Computed values

Formula	Symmetry	Case	Method	Remark	Formation energy per atom [eV per atom]	experiment
Ba2ZrPbO6	Fm-3m	-	r²SCAN	-	-2.77	-
rock-salt ScS	-	-	GGA-PBE	-	-1.87	formation enthalpy = -413 kJ/mol, or -2.14 eV/atom (powder, 298 K, mass-loss Knudsen effusion)
hexagonal TaNbP₂	P6̄	-	PET-OMat-S (machine-learned potential)	-	-0.38	-
monoclinic Pt₈GeSi₇	Pm	-	DFT-LDA	doubtful: it includes the strain energy of another functional's geometry	-0.70	-
monoclinic HfSnPt₂S₈	C2/m	-	PET-OMat-S (machine-learned potential)	-	-0.63	-
orthorhombic Ba₂SrZr₃O₉	Pmm2	-	GGA-PBE	-	-3.29	-
tetragonal CuGaF₂Cl₂	P4mm	-	DFT-LDA	-	-1.38	-
orthorhombic In₂BP₂As	Imm2	-	r²SCAN	-	-0.18	-
cubic MoRh₃	Pm3̄m	-	PBEsol+SOC	doubtful: it includes the strain energy of another functional's geometry	-0.20	-
tetragonal Ca₂ScAsO₆	I4/m	-	GGA-PBE	doubtful: it includes the strain energy of another functional's geometry	-2.54	-
CuScSSe	Pmm2	-	rSCAN	doubtful: it includes the strain energy of another functional's geometry	-1.26	-
ThCN	C2/m	-	DFT-LDA	doubtful: it includes the strain energy of another functional's geometry	-1.05	-
NbCrN2	Pmm2	-	GGA-PBEsol	-	-0.95	-
orthorhombic ZnCdCu₂F₈	Cmme	-	GGA-PBE	-	-1.83	-
rhombohedral InAl₃P₄	R3m	-	TPSS	doubtful: it includes the strain energy of another functional's geometry	-0.51	-
trigonal NiAl₂	P3̄m1	-	r2SCAN+rVV10	doubtful: it includes the strain energy of another functional's geometry	-0.31	-
tetragonal YCoGa₅	P4/mmm	-	MACE-MPA-0 (machine-learned potential)	-	-0.48	-
orthorhombic Na₂Mg₂GeSe	Pmm2	-	PW91	-	-0.44	-
trigonal AgCoCuBi	P3m1	-	RPBE	doubtful: it includes the strain energy of another functional's geometry	0.57	-
tetragonal HfSiSe₄	P4̄m2	-	GGA-PBE	-	-0.48	-
In3Ga4Sb7	R3m	-	PET-OMAD-S (machine-learned potential)	-	-0.08	-
Sc2Se3	R-3m	-	PBE+D3(BJ)	-	-1.67	-
TiWSi4	Cmmm	-	r²SCAN	-	-0.34	-
chalcopyrite CuGaS₂	-	space group Cc before optimization	r²SCAN	-	-0.73	-
orthorhombic Ba₂ScTaO₆	Pmm2	-	MACE-MPA-0 (machine-learned potential)	-	-3.28	-
cubic Li₂Ni₃C	P4₃32	-	GGA-PBE	-	-0.12	-
θ-TaN	P6̄m2	-	optB88-vdW	doubtful: it includes the strain energy of another functional's geometry	-1.35	TaN (phase not stated): formation enthalpy = -58.2 kcal/mol (298 K)
TiCrN2	P3m1	-	GGA-PBEsol	doubtful: it includes the strain energy of another functional's geometry	-0.96	-
orthorhombic Hg₈SeS₄Te₃	Cmm2	-	PET-OMat-S (machine-learned potential)	-	0.15	-
PtNiCo2	P4mm	-	GGA-PBEsol	-	0.05	-
hexagonal RePd₉	P6̄m2	-	PET-OMat-S (machine-learned potential)	-	0.02	-
tetragonal LiPbTiH₆	P4₂/mmc	-	AM05	doubtful: it includes the strain energy of another functional's geometry	0.13	-